DFT results

Task: estimate the HSE06@PBE result for SrAlSiH (P3m1).
Answer: calculated band gap 1.16 eV
Experimentally, SrAlSiH (P3m1) has an optical gap of 0.63 eV (at an unstated temperature, by optical absorption).